DFT results

Formula & Space group & System & Method & Remark & Result & experiment \\
\hline
ordered Hf$_{0.5}$Zr$_{0.5}$SeTe & - & 2D slab, uniaxial ε = -2% along the shortest lattice translation & DFT (PBE) & - & cell length a 3.752 angstrom; b lattice parameter 6.762 angstrom; average nearest-neighbor distance ⟨d$_{NN}$⟩ 2.759 angstrom; thickness t measured between outermost atomic centres 3.779 angstrom; shortest Te nearest-neighbour distance 2.905 angstrom; distance from Te to its farthest first-shell neighbor 2.913 angstrom & - \\
tetragonal La$_{2}$LiRh$_{2}$ & #127 & - & PET-OMAD-S (machine-learned potential) & - & bulk modulus B$_{0}$ 68 GPa & - \\
tetragonal CoF$_{3}$K & #123 & ε_[110] = +0.8%, uniaxial & DFT (PBEsol) & - & magnetization M 0.00 μB/atom & - \\
tetragonal MgO$_{2}$Pb & #99 & pressurized to 3 GPa & DFT (PBE) & - & mean atomic volume 16.2 A^3/atom & - \\
cubic F$_{6}$GaNa$_{3}$ & #225 & - & DFT (PBEsol) & doubtful & directional harmonic mean hole mass ⟨1/m$_{h}$*⟩⁻¹ 3.369 m0 & - \\
trigonal Al$_{2}$GaP$_{3}$ & #156 & - & HSE06@PBE & - & calculated band gap 2.26 eV & - \\
Ir3Co5 & Fmm2 & -3.6% biaxial strain in the (100) plane, other dimensions held & DFT (PBEsol) & - & DOS within ~0.2 eV of E$_{F}$ 1.127 states/eV per atom; spin polarization P close to the Fermi level -0.24 %; maximum site-projected spin moment 1.361 Bohr magnetons; half-trace of the in-plane stress tensor (compression negative) -28.82 GPa & - \\
cubic AuNi$_{7}$ & #225 & - & MACE-MPA-0 (machine-learned potential) & - & mean atomic volume 11.8 A^3/atom & - \\
tetragonal Au$_{2}$Bi$_{4}$LaY & #99 & - & SCAN & - & DOS within ~0.2 eV of E$_{F}$ 0.398 states/eV per atom & - \\
monoclinic C$_{4}$Ta$_{3}$V & #12 & ordered variant in C2/m & LAK & doubtful: it includes the strain energy of another functional's geometry & ΔE relative to the P21/m configuration -5.845 meV atom⁻¹ & - \\
wurtzite CdS & - & - & DFT (PBE) & - & directional harmonic mean hole mass ⟨1/m$_{h}$*⟩⁻¹ 0.327 m0; G$_{H}$ 17.08 GPa; Hill-averaged Young's modulus 46.31 GPa; stiffness matrix element C11 77.66 GPa; stiffness matrix element C12 44.55 GPa & hole mass 0.8 m_e (300 K), shear modulus 15 GPa (hexagonal, polycrystal, 293 K), Young's modulus 42 GPa (hexagonal, 293 K, polycrystal average from single-crystal data), C11 85.6 GPa, C12 54 GPa \\
trigonal AuBi$_{2}$Ga & #156 & - & PET-OMat-S (machine-learned potential) & - & G$_{H}$ 3.34 GPa; Hill-averaged Young's modulus 9.73 GPa; stiffness matrix element C11 39.84 GPa; stiffness matrix element C12 32.77 GPa; stiffness matrix element C13 32.84 GPa; stiffness matrix element C33 69.98 GPa & - \\